r²SCAN run on PrGaSe2 (praseodymium gallium selenide) in Pm, monoclinic finished: theoretical band gap Eg = 0.00 eV
r²SCAN run on Hf2Ti2O in P4/mmm, +1% uniaxial strain along [110] finished: average transverse strain = -0.207 %
r²SCAN run on ScLaInSn in F-43m finished: E_f = -0.56 eV/atom
PET-MAD-S 1.6 (machine-learned potential) run on intermetallic Zr3Ru in Immm, orthorhombic finished: E_f = -0.33 eV/atom
GGA-PBEsol run on Mg6SeTe5 in R3 finished: bulk elastic modulus = 38 GPa
LDA run on NaNCO in R3m, rhombohedral, P = 5 GPa finished: direction-averaged hole mass mh (harmonic mean) = 1.968 m_0
rVV10 run on S in Cmcm, orthorhombic, P = 6 GPa finished: theoretical direct band gap = 0.665 eV
PBEsol+U+SOC run on intermetallic NdPdGa6 in P4/mmm, tetragonal finished: magnetization M = 0.39 μ_B/atom
WC run on LuCoH6 (lutetium cobalt hydride) in R-3m, rhombohedral finished: theoretical band gap Eg = 1.02 eV
LDA run on intermetallic SrZn5 in P6/mmm, hexagonal finished: average volume per atom = 17.0 Å³ per atom [measured: SrZn5 (Pnma): volume 19.59 Å³/atom (diffraction)]
r²SCAN run on In5AlP4Sb2 in P3m1, trigonal, +1.5% uniaxial strain parallel to [1-100] finished: theoretical band gap Eg = 0.00 eV
PET-MAD-S 1.6 (machine-learned potential) run on intermetallic TaIr2Cu in I4/mmm, tetragonal, biaxially strained by -0.8% in the (001) plane finished: average volume per atom = 14.5 Å³ per atom
r²SCAN run on intermetallic Y4Au3Li in P4/mmm, tetragonal, biaxially strained by +1.2% in the (001) plane finished: unit-cell parameter a = 3.672 Å, lattice constant c = 14.28 Å, density ρ = 8.221 g/cm^3, mean distance to the closest neighbouring atom = 3.091 Å, min. Li–1NN distance = 3.256 Å, distance from Li to its farthest first-shell neighbor = 3.672 Å
r2SCAN+D3(BJ) run on SrMgCdAs2O8 in R3, rhombohedral finished: ω_max(Γ) of the simulation cell = 922.7 1/cm
r2SCAN+SOC run on B19 TiAu in Pmma, orthorhombic, biaxially strained by +1% in the (001) plane finished: largest local spin magnetic moment μ_spin = 0.897 Bohr magnetons, maximum on-site orbital magnetic moment (absolute value) = 0.004 Bohr magnetons [measured: unstrained TiAu (orthorhombic Pmma): ordered moment 0.15 μB (for Ti, neutron diffraction)]
TM run on intermetallic ZrRuAuZn in I-4m2, tetragonal finished: density of states N(E) averaged over approximately EF ± 0.2 eV = 0.393 states/eV per atom, mean magnitude of the group velocity on the Fermi surface = 5.637 10⁵ m/s
GGA-PBEsol run on BaCdH2O2At2 in Cm, monoclinic finished: lowest optical-branch frequency at the BZ center (negative for an imaginary mode) = 29.52 1/cm, mean electronic dielectric constant ε∞ = 4.367, isotropically averaged refractive index n(λ → ∞) = 2.090
PET-MAD-S 1.6 (machine-learned potential) run on In4AuSb5 (indium gold antimonide) in I-4, tetragonal finished: single-crystal elastic constant C44 = 19.03 GPa, Poisson's ratio (Hill) = 0.376, longitudinal wave velocity of the polycrystalline aggregate = 3.221 km/s, shear sound speed (polycrystalline) = 1.437 km/s, Debye temperature from elastic constants = 149.6 K
SCAN run on intermetallic Nb3Ru2Mo4 in P-3m1, trigonal (remark: doubtful) finished: density of states N(E) averaged over approximately EF ± 0.2 eV = 0.880 states/eV per atom
GFN1-xTB (tight binding) run on WC-type ZrS, biaxially strained by +2% in the (10-10) plane finished: average volume per atom = 20.4 Å³ per atom [measured: unstrained ZrS (P4/nmm): volume 19.88 Å³/atom (diffraction)]
r2SCAN+D3(BJ) run on Mg2SeBr2 in P-3m1, trigonal finished: lowest optical-branch frequency at the BZ center (negative for an imaginary mode) = 66.63 1/cm, mean phonon thermal conductivity κph at a temperature of 300 K = 3.943 W/mK, phonon thermal conductivity κph in the plane normal to c at 300 K = 5.473 W/mK, κL,c(300 K) = 0.885 W/mK, isotropic average of the lattice thermal conductivity tensor at 300 K in the absence of isotopic disorder = 3.988 W/mK
r2SCAN+rVV10 run on Sn2PtS3Se3 in Cm, monoclinic finished: min. Pt–1NN distance = 2.411 Å, distance from Pt to its farthest first-shell neighbor = 2.524 Å
N12-SX run on In2Ga3P3As2 in R3m, rhombohedral finished: theoretical direct band gap = 1.112 eV
LDA run on InAl2P2As in I-4m2, -3.6% uniaxial strain along [110] finished: theoretical direct band gap = 1.496 eV
rVV10 run on SeO2 in Pmc21, +1% uniaxial strain along [010] (remark: doubtful: it relaxed to a cell whose proportions differ from the given one's by over 8%; without LO-TO splitting) finished: highest phonon wavenumber at q = 0 (without LO–TO splitting) = 855 1/cm
r²SCAN run on GaTaO4 (gallium tantalum oxide) in Cmmm, orthorhombic finished: lowest optical-branch frequency at the BZ center (negative for an imaginary mode) = 89.95 1/cm
GGA-PBEsol run on WP in I41md finished: density of states N(E) averaged over approximately EF ± 0.2 eV = 0.529 states/eV per atom, mean magnitude of the group velocity on the Fermi surface = 4.817 10⁵ m/s, ħω_p (directional average) = 5.079 eV, ħω_p,ab = 4.933 eV, Drude plasma energy ħω_p along the c axis = 5.360 eV, ρ0λ averaged over transport directions = 10.26 10⁻¹⁶ Ω m²
LDA run on L12 CrPd3 in Pm-3m, cubic, shear strain of +6.75% between the [110] and [001] directions (remark: not the ground state) finished: density of states N(E) averaged over approximately EF ± 0.2 eV = 1.396 states/eV per atom, mean magnitude of the group velocity on the Fermi surface = 2.412 10⁵ m/s, spin polarization near the Fermi level = 59.78 %, largest local spin magnetic moment μ_spin = 2.566 Bohr magnetons
GGA-PBEsol run on KVTe3 in C2221 finished: E_f = -0.51 eV/atom
HSE12s run on intermetallic HfNb2Mo3 in Amm2, orthorhombic finished: average volume per atom = 17.0 Å³ per atom
r²SCAN run on Mg3ZnSeTe3 in Cm finished: low-frequency dielectric constant = 8.1
PET-MAD-S 1.6 (machine-learned potential) run on FrCs4HBr4 in I4/m, tetragonal, +1.5% uniaxial strain parallel to [100] finished: lowest optical-branch frequency at the BZ center (negative for an imaginary mode) = -29.13 1/cm